Calculations on C<sub>18</sub>Br<sub>6</sub> (space group Fdd2, orthorhombic) (pressure: 4.5 GPa) with DD-RSH-CAM yield a computed band gap of 1.79 eV.
With BLYP, we obtain for Sc<sub>4</sub>AlSiNO<sub>8</sub> (space group P2<sub>1</sub>/c, monoclinic) a computed band gap of 3.65 eV.
Calculations on Ba<sub>4</sub>GeTeIBr (space group P2/m, monoclinic) with PBEsol yield a computed band gap of 0.00 eV.
Calculations on Cd<sub>2</sub>Zn<sub>3</sub>Se<sub>3</sub>Te<sub>2</sub> (space group R3m, rhombohedral) with GW (G0W0@r2SCAN) yield a computed band gap of 1.00 eV.
Calculations on stannite Cu<sub>2</sub>HgSnS<sub>4</sub> (uniaxially strained by -4.5% along [100]) with HSE06 yield a computed band gap of 0.75 eV. Experimentally, unstrained Cu2HgSnS4 (I-42m) has a band gap of 0.83 eV (powder, UV/Vis/NIR diffuse reflectance).
Calculations on intermetallic IrCu<sub>6</sub> (space group C2/m, monoclinic) with vdW-DF yield a computed band gap of 0.00 eV.
With r2SCAN, we obtain for cadmium scandium tin oxide (CdSc<sub>2</sub>SnO<sub>6</sub>) (space group R3, rhombohedral) (uniaxially strained by +0.5% along [0001]) a computed band gap of 3.27 eV.
With HSE06, we obtain for SnGeO<sub>3</sub> (space group Cmcm, orthorhombic) (remark: doubtful) a computed band gap of 1.12 eV.